Calculated properties

K2Li2SeTe [P4mm], +2.4% uniaxial strain along [110] / mBEEF / V/N 27.4 Å3/atom
Al4PAs3 [Pmm2, no. 25] / r2SCAN / V/N 22.2 Å3/atom
SrIn3 [R-3m, no. 166] / r2SCAN / V/N 30.7 Å3/atom
WSSe [R3m, no. 160], (0001) in-plane biaxial strain of +1.5% / BEEF-vdW / V/N 21.4 Å3/atom
Ba2MgS2Br2 [I4/mmm, no. 139], (100) in-plane biaxial strain of +2% / PBEsol / V/N 29.1 Å3/atom
CuSe [C2/m] / optB88-vdW / V/N 18.8 Å3/atom; vs measured: CuSe (P63/mmc): volume 19.31 Å³/atom (diffraction)
ZnCdN12 [P1, no. 1] / r2SCAN / V/N 15.1 Å3/atom
LaBi2O4Br [P4/mmm] / CAM-B3LYP / V/N 18.9 Å3/atom
Cs2RbInI4 [P2/m, no. 10] / r2SCAN / V/N 52.5 Å3/atom
Ge4CuSSe4 [R3m, no. 160] / MACE-MPA-0 (machine-learned potential) / V/N 23.3 Å3/atom
Rb2GaScO4 [P2/m, no. 10] / HSE06 / V/N 13.9 Å3/atom
CsYIn2I4Br2 [P1, no. 1] / LDA / V/N 41.1 Å3/atom
KLi2Bi [R-3m, no. 166] / r2SCAN / V/N 29.4 Å3/atom
PbCd2S3 [Imm2, no. 44], uniaxial strain ε = +1.5% along [001] / MACE-MPA-0 (machine-learned potential) / V/N 29.3 Å3/atom
ScSnTe3 [P-31m, no. 162] / rVV10 / V/N 34.2 Å3/atom
Ta4AlGe [I422, no. 97] / HSEsol+SOC / V/N 16.5 Å3/atom